{"formula": "Mg2Zn5O7", "sg": "R3m", "xc": "DFT (LDA)", "remark": "doubtful: it includes the strain energy of another functional's geometry", "energy of formation [eV per atom]": -1.9}
{"formula": "trigonal dititanium carbide", "sg": "R-3m", "case": "-1.5% biaxial strain in the (10-10) plane", "xc": "DFT-PBEsol", "strain normal to the (10-10) plane [%]": 0.868}
{"formula": "Mg8Fe4B", "sg": "Fd-3m", "xc": "DFT-PBE", "volume [Å³ per atom]": 17}
{"formula": "L12 ScIn3", "xc": "DFT-PBE", "volume [Å³ per atom]": 23, "expt.": "volume 22.18 Å³/atom (diffraction)"}
{"formula": "ordered Hg0.5Zn0.5S", "sg": "P2", "case": "+2.4% uniaxial strain along [001]", "xc": "DFT-PBE", "hole mass (harmonic mean over directions) [m_e]": 0.772}
{"formula": "beta-gold monoselenide", "case": "started as C2/m (form 1)", "xc": "PBE+D3(BJ)", "lattice constant a [Å]": 7.699, "lattice constant b [Å]": 3.763, "lattice constant c [Å]": 6.537, "density [g/cm³]": 10.28, "mean distance to the nearest neighbour [Å]": 2.494, "β of the conventional cell [°]": 109.7, "expt.": "a = 8.355, b = 3.663, c = 6.262 Å (X-ray diffraction, on the paper's own axes)"}
{"formula": "ordered Mg0.25Zn0.75S", "sg": "Pmm2", "xc": "SevenNet-0 (machine-learned potential)", "volume [Å³ per atom]": 21}
{"formula": "gupeiite (triiron silicide)", "xc": "DFT-PBEsol", "remark": "doubtful: it includes the strain energy of another functional's geometry", "energy of formation [eV per atom]": -0.4, "expt.": "formation enthalpy -103.2 kJ/mol (298 K, calorimetry by Sommer)"}
{"formula": "Sn2GeSiO8", "sg": "Cmmm", "case": "+2.4% uniaxial strain along [001], other dimensions held", "xc": "DFT-PBEsol", "mean distance to the nearest neighbour [Å]": 1.880, "shortest distance from Ge to its first shell of neighbours [Å]": 1.862, "longest distance from Ge to its first shell of neighbours [Å]": 1.994}
{"formula": "MgZnO2", "sg": "P3m1", "xc": "GW (G₀W₀@PBEsol)", "calculated band gap [eV]": 3.6, "expt.": "Mg0.5Zn0.5O (alloy): band gap 4.5 eV (film, metastable solid solution)"}
{"formula": "B2 TaMo", "case": "+0.5% biaxial strain in the (111) plane", "xc": "revPBE", "density of states within about 0.2 eV of the Fermi level [states/eV per atom]": 0.661, "mean Fermi velocity [10⁵ m/s]": 7.182, "energy relative to the unstrained cell [meV/atom]": 0.777, "mean in-plane stress, positive in tension [GPa]": 1.349}
{"formula": "Pb2SbAsTe5", "sg": "P3m1", "xc": "DFT-PBE", "calculated band gap [eV]": 0.3}
{"formula": "NiAs-type magnesium selenide", "xc": "DFT (LDA)", "remark": "doubtful: it includes the strain energy of another functional's geometry", "energy relative to the zinc blende structure [meV/atom]": -47.90}
{"formula": "tetragonal ZrOS", "sg": "P4/nmm", "case": "+1.5% biaxial strain in the (001) plane", "xc": "PET-OMat-S (machine-learned potential)", "energy relative to the unstrained cell [meV/atom]": 5.744, "mean in-plane stress, positive in tension [GPa]": 4.420}
{"formula": "Ge2Si", "sg": "I-4m2", "case": "+1% biaxial strain in the (110) plane", "xc": "Tersoff (force field)", "energy relative to the unstrained cell [meV/atom]": 2.044, "mean in-plane stress, positive in tension [GPa]": 1.491}
{"formula": "SnS", "sg": "Pnma", "xc": "PET-MAD-S 1.6 (machine-learned potential)", "shear modulus (Hill average) [GPa]": 16.05, "Young's modulus (Hill average) [GPa]": 39.88, "Poisson's ratio (Hill average)": 0.242, "longitudinal speed of sound in a polycrystal [km/s]": 3.090, "transverse speed of sound in a polycrystal [km/s]": 1.802, "elastic Debye temperature [K]": 202.6, "expt.": "shear modulus 14.5 GPa (ultrasonic pulse echo), Young's modulus 39.6 GPa (ultrasonic pulse echo), Poisson's ratio 0.37 (ultrasonic pulse echo), longitudinal speed of sound 3715 m/s, or 3.715 km/s (ultrasonic pulse echo), transverse speed of sound 1701 m/s (ultrasonic pulse echo), Debye temperature 270 K (orthorhombic, 80 K)"}
{"formula": "tetragonal SRO", "sg": "I4/mcm", "xc": "PET-OMat-S (machine-learned potential)", "energy relative to the Pnma structure [meV/atom]": 6.27}
{"formula": "VReS4", "sg": "P-6m2", "case": "on the lattice of WReS4", "xc": "PBE+D3(BJ)", "density of states within about 0.2 eV of the Fermi level [states/eV per atom]": 0.887, "spin polarisation near the Fermi level [%]": 3.56, "largest spin moment on one atom [μB]": 0.282}
{"formula": "24R-SiC", "sg": "R3m", "case": "+3% biaxial strain in the (0001) plane, other dimensions held", "xc": "DFT-PBEsol", "mean distance to the nearest neighbour [Å]": 1.903, "shortest distance from C to its first shell of neighbours [Å]": 1.901, "longest distance from C to its first shell of neighbours [Å]": 1.934}
{"formula": "HfNF", "sg": "F-43m", "case": "-3.6% uniaxial strain along [111]", "xc": "DFT-PBE", "volume [Å³ per atom]": 12}
{"formula": "Li4Ag2CoO4", "sg": "P4_2/nmc", "xc": "PBE+U", "volume [Å³ per atom]": 12}
{"formula": "Zr9Nb", "sg": "P-6m2", "case": "at 10 GPa", "xc": "DFT (LDA)", "density of states within about 0.2 eV of the Fermi level [states/eV per atom]": 1.188}
{"formula": "Zn5S2Se2Te", "sg": "R3m", "case": "+0.8% biaxial strain in the (10-10) plane", "xc": "Stillinger-Weber (force field)", "volume [Å³ per atom]": 23}
{"formula": "TiNbO4", "sg": "I-4m2", "xc": "DFT (LDA)", "density [g/cm³]": 4.807, "mean distance to the nearest neighbour [Å]": 1.974, "lattice constant a [Å]": 3.888, "lattice constant c [Å]": 9.361, "mean distance from the Ti site to its 6 nearest neighbours [Å]": 1.978}